{"compound": "TeO3", "space_group": "Pnma, No. 62", "method": "HSE", "computed energy gap [eV]": 2.92, "experiment": "TeO3 (VF3-type rhombohedral (phase I, beta-TeO3), R-3c): band gap = 3.25 eV (powder)"}
{"compound": "Sr11CaGdBi11Cu12S36", "space_group": "Pm", "system": "(111) surface", "method": "r²SCAN", "remark": "perhaps lowered by a distortion", "specific surface energy [J m⁻²]": 0.50}
{"compound": "AgZn2AlO4", "space_group": "Pmn21", "method": "derived from HSE06, and from the study of doping limits (r2SCAN, against HSE06's band edges)", "separation of the n-type and p-type Fermi-level pinning energies [eV]": 1.00}
{"compound": "Ni-Pd-Pt compound NiPd2Pt2", "space_group": "I4/mmm, No. 139", "system": "(001) surface", "method": "r²SCAN", "specific surface energy [J m⁻²]": 1.75}
{"compound": "cobalt iridium silicide Co3IrSi8", "space_group": "Pm-3m, No. 221", "system": "(111) surface, NSP calculation", "method": "r²SCAN", "vacuum work function [eV]": 5.12}
{"compound": "indium aluminum antimonide InAl3Sb4", "space_group": "P3m1, No. 156", "method": "r²SCAN", "total magnetic moment per atom [Bohr magnetons per atom]": 0.00}
{"compound": "GaOF", "space_group": "P-3, No. 147", "method": "HSE", "computed energy gap [eV]": 5.45}
{"compound": "half-Heusler MgNiSb", "method": "HSEsol", "total magnetic moment per atom [Bohr magnetons per atom]": 0.00}
{"compound": "aluminum telluride Al2Te3", "space_group": "P2_1/c, No. 14", "method": "G₀W₀@r2SCAN (with r2SCAN's spin-orbit coupling added)", "computed direct QP gap (G₀W₀+SOC) [eV]": 3.14, "computed G₀W₀+SOC gap difference Eg(direct) − Eg(fundamental) [eV]": 0.29}
{"compound": "rubidium potassium copper telluride RbKCu2Te2", "space_group": "Cm, No. 8", "system": "interstitial hydrogen atom (H_i)", "method": "r2SCAN, against HSE06's band edges", "depth of the defect's deepest level from the nearer band edge [eV]": 0.13, "acceptor level above the VBM [eV]": 0.13}
{"compound": "Bi10MnTe7", "space_group": "P-3m1", "method": "r2SCAN+U+rVV10", "B0 [GPa]": 37}
{"compound": "CdZn2Cl5", "space_group": "C2/m", "method": "r2SCAN+rVV10", "atomic volume [Å^3/atom]": 24.3}
{"compound": "Na2Lu4Si8PN17", "space_group": "Cm, No. 8", "method": "r²SCAN", "atomic volume [Å^3/atom]": 11.8}
{"compound": "Gd2Th2UO10", "space_group": "Immm", "method": "r²SCAN", "total magnetic moment per atom [Bohr magnetons per atom]": 0.00}
{"compound": "calcium copper nitride CaCuN", "space_group": "Pmmm, No. 47", "method": "r²SCAN", "total magnetic moment per atom [Bohr magnetons per atom]": 0.00}
{"compound": "Cd3S2BrCl", "space_group": "P2_13, No. 198", "method": "r2SCAN+rVV10", "ρ [g/cm³]": 4.83, "decomposition energy ΔEd (compound minus competing phases) [meV per atom]": 83, "cohesive energy per atom [eV per atom]": 2.73}
{"compound": "NH4C2HO4N6", "space_group": "P2_1/c, No. 14", "method": "r2SCAN+rVV10", "atomic volume [Å^3/atom]": 9.0, "experiment": "volume = 9.37 Å³/atom (153 K, diffraction)"}
{"compound": "nickel palladium aluminum silicide NiPd3AlSi3", "space_group": "R3, No. 146", "method": "r²SCAN", "B0 [GPa]": 175}
{"compound": "Cs4Ge4Ta2O15", "space_group": "R-3m, No. 166", "method": "r²SCAN", "ρ [g/cm³]": 5.19, "decomposition energy ΔEd (compound minus competing phases) [meV per atom]": 51, "cohesive energy per atom [eV per atom]": 5.32}
{"compound": "NaRh2Al", "space_group": "Fm-3m", "method": "r²SCAN", "B0 [GPa]": 139}
{"compound": "MoO(PO4)", "space_group": "P4/n, No. 85", "method": "r2SCAN+U", "atomic volume [Å^3/atom]": 11.7, "experiment": "MoO(PO4) (Cc): volume = 12.23 Å³/atom (300 K, diffraction)"}
{"compound": "hafnium platinum antimonide Hf3Pt3Sb4", "space_group": "I-43d, No. 220", "method": "HSEsol", "computed energy gap [eV]": 1.18}
{"compound": "GdBi17Sb6Se36", "space_group": "Pm, No. 6", "method": "r2SCAN+rVV10", "atomic volume [Å^3/atom]": 29.1}
{"compound": "Pt3Ge2", "space_group": "Ibam", "method": "r²SCAN", "heat of formation [eV per atom]": -0.35}